Calculated properties

Sc3TiIn4 (space group I4/mmm), on the lattice of LuSc3In4 / HSE06 (remark: without LO-TO splitting) / highest-frequency Γ mode without LO–TO splitting: 216 cm-1
In2Al2N3P (space group P3m1) / HSE06 (remark: without LO-TO splitting) / highest-frequency Γ mode without LO–TO splitting: 758 cm-1
InGaAl4N3P3 (space group Cm) / PBEsol (remark: without LO-TO splitting) / highest-frequency Γ mode without LO–TO splitting: 693 cm-1
YSc2Rh3 (space group P4/mmm) / PBEsol (remark: without LO-TO splitting) / highest-frequency Γ mode without LO–TO splitting: 302 cm-1
Zr4AgGa (space group I422), uniaxial strain ∥ [100]: -2.4% / MACE-MPA-0 (machine-learned potential) (remark: without LO-TO splitting) / highest-frequency Γ mode without LO–TO splitting: 155 cm-1
Ti2Ni2GeSi (space group R3m), in the Ti2Pt2GeSi lattice / PBEsol (remark: without LO-TO splitting) / highest-frequency Γ mode without LO–TO splitting: 274 cm-1
MnSi (space group Pm-3m) / r²SCAN (remark: without LO-TO splitting) / highest-frequency Γ mode without LO–TO splitting: 372 cm-1; vs experiment: MnSi (B20 cubic, P213): highest zone-centre phonon = 450.9 cm⁻¹ (single crystal, 40 K, inelastic neutron scattering)
InAl2NSb2 (space group Cm) / r²SCAN (remark: without LO-TO splitting) / highest-frequency Γ mode without LO–TO splitting: 838 cm-1
Ti2NbMo5 (space group C2/m) / MACE-MPA-0 (machine-learned potential) (remark: without LO-TO splitting) / highest-frequency Γ mode without LO–TO splitting: 279 cm-1
CdSe (space group Fm-3m), -1.2% (110) biaxial strain / PBEsol (remark: without LO-TO splitting) / highest-frequency Γ mode without LO–TO splitting: 118 cm-1; vs experiment: unstrained CdSe (P63mc): zone-centre TO phonon = 170 cm⁻¹
CsKPdGe2 (space group P-6m2) / B3LYP (remark: without LO-TO splitting) / highest-frequency Γ mode without LO–TO splitting: 382 cm-1
rocksalt TaC (space group Fm-3m), ε_biax = -1.5% in the (110) plane, all other strains zero / HSE06 (remark: without LO-TO splitting) / highest-frequency Γ mode without LO–TO splitting: 623 cm-1
MgCdSi2P4 (space group I-4), +2.4% biaxial strain in the (001) plane, other dimensions held / HSE06 (remark: without LO-TO splitting) / highest-frequency Γ mode without LO–TO splitting: 465 cm-1
V6RuCo (space group Pm-3) / PBEsol (remark: without LO-TO splitting) / highest-frequency Γ mode without LO–TO splitting: 359 cm-1
NbCo2Cu (space group Fm-3m) / SevenNet-0 (machine-learned potential) (remark: without LO-TO splitting) / highest-frequency Γ mode without LO–TO splitting: 183 cm-1
Cu4As (space group I4/m), +2.4% uniaxial strain along [110], other dimensions held / PBEsol (remark: without LO-TO splitting) / highest-frequency Γ mode without LO–TO splitting: 201 cm-1